Y2Fe3Ge4 [Cmce] by r²SCAN → distance between the nearest iron and germanium atoms 2.43 Å, distance between the nearest yttrium and germanium atoms 2.97 Å
C13H13AgN2O2S [P-1] by r2SCAN+rVV10 → ΔHf -0.11 eV/atom
Rb3Ce3CdS8 [R-3m] by HSE06 → maximum absolute local magnetic moment on Ce (atomic-sphere integration) 0.97 μB
C6H9ClN2O6S [P2_1, #4] by r2SCAN+rVV10 → mean atomic volume 9.6 Å^3/atom; vs lab value: volume = 10.12 Å³/atom (293 K, diffraction)
LaCuSiN [P4/nmm, #129] by r²SCAN → ΔHf -1.03 eV/atom
Ag2NCl3 [C2/m] by r2SCAN+rVV10 → electron mass 11° off the ab-plane normal 2.2 m_e, electron effective mass along b 7.0 m_e, effective electron mass at 11° to the a direction 10 m_e
Na3PS4 [I-43m, #217] by r²SCAN → mean atomic volume 21.2 Å^3/atom; vs lab value: Na3PS4 (P-421c): volume = 21.44 Å³/atom (300 K, diffraction)
Hf4CuC2 [Cmcm] by r²SCAN → Drude plasma energy ħΩ_p 2.84 eV, rms Fermi velocity ⟨v_F²⟩^(1/2) 3.37 ×10⁵ m/s, figure of merit ρ0λ 22.3 ×10⁻¹⁶ Ω m², minimum plasma frequency 2.06 eV, ħω_p (max) 3.89 eV, product of bulk resistivity and mean free path (ρ0λ) along the optimal axis 12.7 ×10⁻¹⁶ Ω m²